DFT results

We ran r²SCAN50 on an As atom occupying a Zn lattice site (site 1 of 2) in alpha-V2Zn3O8 (1 in 6) (remark: doubtful) and found that its calculated largest spacing between adjacent energy levels near the Fermi level is 6.980 eV. In the lab, undoped V2Zn3O8 (Cmce) shows a band gap of 2.96 eV (powder, UV-vis absorption edge with integrating sphere).